DFT results

1. HgCN2 (I-42d): DFT (r2SCAN) V/N 16 Å3/atom [expt.: HgCN2 (P21/c): volume = 15.25 Å³/atom (diffraction)]